Simulation summary

At the DFT (PBEsol) level, orthorhombic Cu3In2Bi intermetallic (space group Amm2, No. 38) shows a mean atomic volume of 19 Å^3/atom. At the DFT (PBEsol) level, CdBe7S5Se3 (space group P3m1) shows a mean atomic volume of 16 Å^3/atom. At the PET-OMat-S (machine-learned potential) level, orthorhombic zirconium vanadium carbide (ZrV2C) (space group Cmcm, No. 63) ((010) in-plane biaxial strain of +2.4%) shows a mean atomic volume of 13 Å^3/atom. According to SevenNet-0 (machine-learned potential), tetragonal LaCdIn2Al4 intermetallic (space group P4/mmm, No. 123) (uniaxial strain ε = +1.5% along [110]) has a mean atomic volume of 24 Å^3/atom. According to SevenNet-0 (machine-learned potential), orthorhombic CrAg2 intermetallic (space group Cmcm, No. 63) (remark: not the ground state) has a mean atomic volume of 17 Å^3/atom. At the DFT (PBEsol) level, orthorhombic indium copper vanadium sulfide (In2CuVS4) (space group Amm2, No. 38) shows a mean atomic volume of 22 Å^3/atom. At the rev-vdW-DF2 level, monoclinic vanadium tin iridium sulfide (VSnIrS6) (space group Cm, No. 8) shows a mean atomic volume of 19 Å^3/atom. At the DFT (r2SCAN) level, SrGaTaO5 (space group C2/c) (-1.5% uniaxial strain along [010]) shows a mean atomic volume of 14 Å^3/atom. According to MS-PBEl, monoclinic Pb5 S5 Se1 Sn1 (space group Pm, No. 6) (uniaxial strain ε = +2% along [100]) has a mean atomic volume of 27 Å^3/atom. According to DFT (PBEsol), cubic perovskite SrNbO3 (space group Pm-3m) (+1% biaxial strain in the (001) plane) has a mean atomic volume of 13 Å^3/atom. Experiment gives unstrained SrNbO3 (Pnma) a volume of 13.07 Å³/atom (diffraction). According to DFT (PBEsol), orthorhombic ordered Zn0.5Cd0.5S0.5Se0.25Te0.25 (space group Ama2, No. 40) has a mean atomic volume of 25 Å^3/atom. At the DFT (PBEsol) level, α-WO3 (space group P4/nmm, No. 129) shows a mean atomic volume of 14 Å^3/atom. In experiments on it, the volume is 13.83 Å³/atom (diffraction). At the hybrid DFT (HSE06) level, orthorhombic TaMoRh8 intermetallic (space group Cmmm, No. 65) ((001) in-plane biaxial strain of -2%) shows a mean atomic volume of 14 Å^3/atom. According to r2SCAN+D4, delafossite LaCuO2 (space group R-3m) (-1.6% biaxial strain in the (10-10) plane) has a mean atomic volume of 18 Å^3/atom. Experimentally, unstrained LaCuO2 (R-3m) has a volume of 18.10 Å³/atom (diffraction). According to DFT (r2SCAN), tetragonal RuNi2Pt2Pd intermetallic (space group I-4m2, No. 119) (remark: doubtful) has a mean atomic volume of 13 Å^3/atom. At the DFT (r2SCAN) level, rhombohedral ordered SnS0.2Te0.8 (space group R-3m, No. 166) ((10-10) in-plane biaxial strain of +1%) shows a mean atomic volume of 31 Å^3/atom. According to HISS, tetragonal CoSn4 intermetallic (space group P4/nbm, No. 125) ((001) in-plane biaxial strain of -0.5%) has a mean atomic volume of 22 Å^3/atom. At the rMS-RPBEl level, tetragonal sodium magnesium hydride (Na2MgH4) (space group I4/mmm, No. 139) shows a mean atomic volume of 13 Å^3/atom. According to r2SCAN+D3(BJ), tetragonal niobium telluride (Nb5Te2) (space group I4/mmm, No. 139) has a mean atomic volume of 21 Å^3/atom. According to hybrid DFT (HSE06), tetragonal Ga2 Se2 Te1 (space group I4_1md, No. 109) has a mean atomic volume of 29 Å^3/atom. Experimentally, it has a volume of 28.26 Å³/atom (diffraction). At the PET-OMat-S (machine-learned potential) level, orthorhombic ordered ZnS0.25Se0.75 (space group Amm2, No. 38) (uniaxial strain ε = -1.5% along [010]) shows a mean atomic volume of 23 Å^3/atom. At the hybrid DFT (HSE06) level, orthorhombic VRuCoPt intermetallic (space group Pmmm, No. 47) shows a mean atomic volume of 13 Å^3/atom. At the rVV10 level, monoclinic C18H10Br2N2 (space group P2_1/c, No. 14) shows a mean atomic volume of 11 Å^3/atom. At the DFT (PBEsol) level, tetragonal U2RhMg8 intermetallic (space group P4/mmm, No. 123) shows a mean atomic volume of 23 Å^3/atom.